First-principles data

## rock-salt AgBr (Fm-3m)
r²SCAN results
calculated band gap: 1.29 eV
measured: band gap = 2.7 eV (indirect)

## cubic Rb2S
r²SCAN0 results
calculated band gap: 3.77 eV

## demicheleite-(Br) (BiSBr) (Pnma), on the r2SCAN+rVV10 structure
QSGW with the vertex results
calculated band gap: 3.00 eV
measured: band gap = 1.95 eV (experimental value quoted from Springer Materials)

## Nowotny–Juza LiZnN, single point on the r2SCAN geometry
DD-r²SCANH with spin-orbit coupling results
calculated band gap: 2.13 eV
measured: band gap = 1.91 eV (at an unstated temperature)

## Sr2(VO)3(SeO3)5 (Pnma), on the r2SCAN+U structure
B3LYP results
calculated band gap: 4.12 eV

## orthorhombic FeTe2
rVV10 results
calculated band gap: 0.06 eV
measured: band gap = 0.35 eV (electrical transport)

## PbCrO4 (P21/c)
vdW-DF-cx results
calculated band gap: 1.78 eV
measured: band gap = 2.3 eV

## pyrite-type NiS2 (Pa-3)
optB88-vdW results
calculated band gap: 0.00 eV
measured: band gap = 0.5 eV (cubic pyrite, optical spectroscopy)

## defect chalcopyrite ZnGa2S4
r²SCANh results
calculated band gap: 3.59 eV

## bytízite (Cu3SbSe3), single point on the r2SCAN geometry
HLE17 results
calculated band gap: 0.92 eV
measured: band gap = 0.95 eV (powder, 295 K, optical absorption edge)

## CuFeSe2 (P-42m)
PBE+U results
calculated band gap: 0.00 eV

## SmScO3 (Pnma)
r²SCAN results
remark: 4f levels left out
calculated band gap: 4.98 eV
measured: SmScO3 (Pnma): band gap = 5.55 eV (film, ellipsometry)

## Dy2S3 (Pnma)
HSEsol results
remark: 4f levels left out
calculated band gap: 1.31 eV
measured: band gap = 1.77 eV (orthorhombic)

## orthorhombic GeS2
HSEsol results
remark: it relaxed far from the starting structure
calculated band gap: 3.63 eV
measured: GeS2 (amorphous, glass): optical gap = 3.2 eV (approximate)

## beta-CdTeO3 (Pnma), single point on the r2SCAN geometry
HSE results
calculated band gap: 3.83 eV
measured: CdTeO3 (phase not stated): band gap = 3.9 eV (direct)

## AgVO2(IO3)2 (Pccn)
BLYP results
remark: it relaxed far from the starting structure
calculated band gap: 1.33 eV

## CaGa2O4 (Pna2_1)
GGA-PBEsol results
calculated band gap: 3.08 eV

## Rb4Ge(P2S6)2 (C2/c), after r2SCAN+rVV10 structural relaxation
HSE results
calculated band gap: 3.18 eV
measured: Rb4Ge(P2S6)2 (monoclinic): band gap = 3.0 eV

## tetragonal CsAuBr3 perovskite (I4/mmm)
r²SCAN0 results
calculated band gap: 2.15 eV
measured: band gap = 1.6 eV (optical measurement)

## YbTe (Fm-3m)
B3LYP results
calculated band gap: 2.03 eV
measured: band gap = 1.8 eV (from the 4f states to the 5d bands, at an unstated temperature)

## HgIn2Se4 (I-4), on the r2SCAN+rVV10 structure
QSGW results
calculated band gap: 1.97 eV
measured: band gap = 1.45 eV

## Sn2P2S6 (Pc)
GGA-PBEsol results
calculated band gap: 1.58 eV

## Tl3AsS4 fangite, after r2SCAN+rVV10 structural relaxation
PBE0 results
calculated band gap: 2.84 eV
measured: band gap = 1.8 eV

## TiS3 (P2_1/m)
GGA-PBEsol results
calculated band gap: 0.15 eV
measured: optical gap = 1.0 eV (rounded literature value)